First-principles data

r²SCAN+U gives BeFe$_2$SCl$_4$ (I4$_1$/amd) a largest altermagnetic splitting between spin-up and spin-down bands of 0.33 eV, a mean altermagnetic band splitting of 0.056 eV and an E(lowest non-altermagnetic order) − E(lowest altermagnetic order) of 6.6 meV per magnetic atom. DFT-PBE gives K$_2$PdTe$_2$ (Immm) an E$_{form}$ of -0.81 eV/atom. DFT-PBE gives Cs$_2$Cd$_3$Se$_4$ (Ibam) a volume of 34.3 A^3/atom. r²SCAN+U predicts that Cs3CoO3(O2) (C2/m) has a volumetric mass density of 4.38 g/cc. r²SCAN+rVV10 predicts that LaMnSnH (P4/nmm) has a volumetric mass density of 6.62 g/cc, a formation energy with respect to competing phases of -40 meV atom⁻¹, a cohesive energy (E$_{coh}$) of 4.06 eV/atom and a DOS at E$_F$ of 0.02 per eV per atom. DFT (r2SCAN) gives TiFe$_2$B$_2$ (Pmm2) (remark: the magnetic order is undecided) a net magnetic moment μ of 1.04 μB/atom. DFT (r2SCAN) predicts that Mg2AlSi2N5 (Cm) (no spin) has a volume of 10.6 A^3/atom. DFT (r2SCAN) predicts that MnFe$_3$B (Pmmn) has a volumetric mass density of 7.45 g/cc, a formation energy with respect to competing phases of 22 meV atom⁻¹, a cohesive energy (E$_{coh}$) of 4.85 eV/atom and a DOS at E$_F$ of 0.60 per eV per atom. r²SCAN+rVV10 gives Cu$_2$SO$_4$ (Fddd) a volume of 12.1 A^3/atom. DFT (r2SCAN) predicts that Ag$_2$F$_5$ (P4/m) has a decomposition energy per F$_2$ released of 1.57 eV per molecule and a weight fraction released as F$_2$ in the first step of 6.1 %. PBE against the same mixture predicts that CrO$_2$F$_2$ (Fdd2) (compare: mixture) has a ΔE$_{PBE}$ vs. competing-phase mixture of -158 meV atom⁻¹. hybrid DFT (HSE06) gives Cs2BeSiO4 (Cm) a computed minimum direct band gap of 5.16 eV. DFT (r2SCAN) predicts that La$_3$AgCd$_3$Sn$_2$ (P$\bar{6}$2m) has a computed band gap of 0.00 eV. r²SCAN+rVV10 with independent particles and HSE06's gap, at long wavelengths predicts that Au$_2$IBr (Cmme) (gap: HSE06, wavelength: 589, thickness: 500) has a n(0) (IPA) of 2.52 and an IPA birefringence Δn(0) in the static limit of 0.030. DFT (r2SCAN) gives lanarkite-type Pb$_2$MoO$_5$ a volumetric mass density of 6.99 g/cc, a formation energy with respect to competing phases of -4 meV atom⁻¹ and a cohesive energy (E$_{coh}$) of 4.96 eV/atom. In the lab, it shows a density of 7.1 g/cm³ (single crystal). DFT-PBEsol gives PbSc$_2$O$_4$ (Cmcm) an E$_{form}$ of -2.82 eV/atom. constrained RPA (on r²SCAN's bands without spin) predicts that V$_4$SeS$_8$I$_4$ (P4/nmm) (bands: r2scan) has a partially screened Coulomb interaction U of the frontier d bands (cRPA) of 1.7 eV, a cRPA U/W ratio of the frontier d bands of 2.33 and an interionic electron-transfer cost normalised to the hopping-induced spread of the orbitals of 2.00. PBE0 gives BeAlBO4 (R3) a net magnetic moment μ of 0.00 μB/atom. hybrid DFT (HSE06) predicts that CsYCdTe3 (R3m) has a computed minimum direct band gap of 2.18 eV. r²SCAN+U+rVV10 predicts that K$_2$MnTiBr$_6$ (Pmc2$_1$) (remark: the magnetic order is undecided) has a largest local moment of 4.53 μ_B. DFT (r2SCAN) gives MnSc$_2$GaO$_6$ (R3m) an E$_{form}$ of -2.93 eV/atom. a Pourbaix diagram (r²SCAN+U, with tabulated energies of ions and oxides) predicts that Zn$_2$Mn$_3$O$_8$ (R$\bar{3}$m) has a highest atomic fraction in aqueous or gaseous species (excluding O and H atoms) at pH 14 over the potential range 0.6 to 1.5 V of 100 %, a Pilling–Bedworth ratio for the O-containing solids formed at the material's least stable point from 0.6 to 1.5 V at pH 14 of 0.0 and a maximum Pourbaix decomposition energy at pH 14 from 0.6 to 1.5 V of 0.23 eV/atom. DFT (r2SCAN) gives Na2AuNbO2 (P-6m2) an E$_{form}$ of -1.67 eV/atom. GW (G0W0 from HSE06) gives BaPtF$_4$ (I4/mcm) a computed band gap of 6.72 eV. DFT (r2SCAN) gives MgMn$_5$As$_4$ (Ima2) a net magnetic moment μ of 0.00 μB/atom. DFT (r2SCAN) predicts that KSc(CO$_3$)$_2$ (R$\bar{3}$m) has a bulk modulus B$_0$ of 56 GPa. r²SCAN+rVV10 predicts that Ra$_4$S$_3$ (Pm$\bar{3}$m) has a net magnetic moment μ of 0.00 μB/atom. r²SCAN+rVV10 predicts that MnInSn$_2$Te$_2$ (P$\bar{3}$m1) has a computed minimum direct band gap of 0.30 eV. DFT (r2SCAN) gives BaLuF$_5$ (P4/mmm) a net magnetic moment μ of 0.00 μB/atom. DFT (r2SCAN) gives ScTa2N3 (P63/mmc) an E$_{form}$ of -1.69 eV/atom. hybrid DFT (HSE06) gives Na$_2$C$_2$O$_4$ (P$\bar{1}$) a net magnetic moment μ of 0.00 μB/atom. r²SCAN+U predicts that Na2UF6 (P-31m) has a volumetric mass density of 4.84 g/cc and a formation energy with respect to competing phases of 50 meV atom⁻¹. As measured, Na2UF6 (α, cubic fluorite, Fm-3m) has a density of 5.08 g/cm³ (X-ray diffraction).